First-principles data

Task: estimate the PET-OMAD-S (machine-learned potential) result for CdZn<sub>4</sub>SSe<sub>4</sub> (R3m, #160).
Answer: formation energy -0.7 eV per atom

Task: estimate the DFT (r2SCAN) result for LiAg<sub>2</sub>Ge (lithium silver germanide) (Fm-3m, #225).
Answer: formation energy -0.1 eV per atom

Task: estimate the DFT-LDA result for Sr<sub>2</sub>CoO<sub>2</sub>Br<sub>2</sub> (I4/mmm, #139) (remark: doubtful: it includes the strain energy of another functional's geometry).
Answer: formation energy -2.4 eV per atom

Task: estimate the PET-OMat-S (machine-learned potential) result for RuPd<sub>2</sub>Co<sub>3</sub>Si<sub>3</sub> (ruthenium palladium cobalt silicide) (Amm2, #38).
Answer: formation energy -0.5 eV per atom

Q: What does r²SCAN+rVV10 give for CoFe intermetallic (Fd-3m, #227) (remark: doubtful: it includes the strain energy of another functional's geometry)?
A: The formation energy is 0.0 eV per atom.

Task: estimate the DFT (PBEsol) result for InGa2AlS6 (Cm).
Answer: formation energy -0.7 eV per atom

Task: estimate the rSCAN result for Cs<sub>4</sub>HfPbCl<sub>12</sub> (cesium hafnium lead chloride) (R-3m, #166) (remark: doubtful: it includes the strain energy of another functional's geometry).
Answer: formation energy -2.0 eV per atom

Task: estimate the MACE-MPA-0 (machine-learned potential) result for CsRbClI (P4mm, #99).
Answer: formation energy -1.8 eV per atom

Q: What does PBEsol+D3(BJ) give for wurtzite GeC (started as wurtzite)?
A: The formation energy is 0.3 eV per atom.

Task: estimate the DFT (PBE) result for HfTi<sub>3</sub>CN (Amm2, #38).
Answer: formation energy -1.0 eV per atom

Q: What does revPBE+D3(BJ) give for LiZnN (lithium zinc nitride) (P-43m, #215)?
A: The formation energy is -0.3 eV per atom.
When LiZnN (F-43m) is measured, the formation enthalpy is -137 kJ/mol (powder, high-temperature oxide melt drop solution calorimetry).

Task: estimate the DFT (r2SCAN) result for A15 Nb<sub>3</sub>Ge.
Answer: formation energy -0.3 eV per atom

Task: estimate the r²SCAN+D3(BJ) result for an atomically thin sheet of Al<sub>2</sub>SeS.
Answer: formation energy -0.9 eV per atom

Task: estimate the DFT-LDA result for Ti<sub>3</sub>NbSi<sub>8</sub> (titanium niobium silicide) (C222, #21).
Answer: formation energy -0.7 eV per atom

Q: What does r²SCAN+D3(BJ) give for InGa<sub>5</sub>Al<sub>2</sub>Te<sub>8</sub> (indium gallium aluminum telluride) (P3m1, #156) (remark: doubtful: it includes the strain energy of another functional's geometry)?
A: The formation energy is -0.4 eV per atom.

Q: What does DFT (PBEsol) give for Zn<sub>4</sub>PTe<sub>2</sub>Br (Pmm2, #25)?
A: The formation energy is -0.3 eV per atom.

Q: What does PET-OMAD-S (machine-learned potential) give for SbInS<sub>2</sub>Te (Imm2, #44)?
A: The formation energy is -0.1 eV per atom.

Task: estimate the PBE+U result for Li<sub>2</sub>Co<sub>5</sub>Si<sub>4</sub>O<sub>14</sub> (P-1, #2).
Answer: formation energy -2.4 eV per atom

Q: What does DFT (PBE) give for Mo<sub>2</sub>FeGe<sub>2</sub> (molybdenum iron germanide) (Pnnm, #58)?
A: The formation energy is 0.1 eV per atom.

Q: What does DFT (PBEsol) give for Si<sub>4</sub>GeCSn<sub>2</sub> (Pm, #6)?
A: The formation energy is 0.3 eV per atom.

Q: What does DFT (PBE) give for Ti<sub>2</sub>V<sub>8</sub>MnBi<sub>5</sub> intermetallic (I422, #97)?
A: The formation energy is 0.3 eV per atom.

Task: estimate the MACE-MPA-0 (machine-learned potential) result for Sr2AlTaO6 (C2/m).
Answer: formation energy -3.2 eV per atom

Q: What does DFT (PBEsol) give for Co<sub>2</sub>NiSn intermetallic (F-43m, #216)?
A: The formation energy is 0.0 eV per atom.

Q: What does DFT (r2SCAN) give for Ir<sub>2</sub>Au<sub>2</sub>Ga<sub>3</sub>Sn<sub>3</sub> intermetallic (Pm, #6) (remark: doubtful: it includes the strain energy of another functional's geometry)?
A: The formation energy is -0.2 eV per atom.